DFT results

PtGe₂ in Pnnm by r2SCAN -> mean atomic volume 18 Å³ per atom; vs measured: volume = 17.39 Å³/atom (diffraction)
Zn₂SnS₄ in I4̄ by HSE06 -> mean atomic volume 23 Å³ per atom
Zr₂N₂S in P6₃/mmc by r²SCANh -> mean atomic volume 15 Å³ per atom; vs measured: volume = 14.47 Å³/atom (diffraction)
Ti3Sn7O20 in Amm2 by r2SCAN -> mean atomic volume 12 Å³ per atom
CuAl₅S₈ thiospinel by r²SCAN+rVV10 -> mean atomic volume 17 Å³ per atom
La₂PtCu₃ in Imm2 by PBEsol -> mean atomic volume 20 Å³ per atom
Sc₇In₃ in Immm by r2SCAN -> mean atomic volume 23 Å³ per atom
Lu₆PtBi₂ in P6̄2m by r2SCAN -> mean atomic volume 26 Å³ per atom
NdSb in Fm-3m by r²SCAN+rVV10 -> mean atomic volume 32 Å³ per atom; vs measured: volume = 31.82 Å³/atom (diffraction)
ordered Mg₀.₅Zn₀.₅Ga in P4/mmm by r2SCAN -> mean atomic volume 17 Å³ per atom
Zr₂Co₂In in P4/mbm by revTPSS -> mean atomic volume 16 Å³ per atom
YZr₅O₁₂ in P1 by r2SCAN -> mean atomic volume 12 Å³ per atom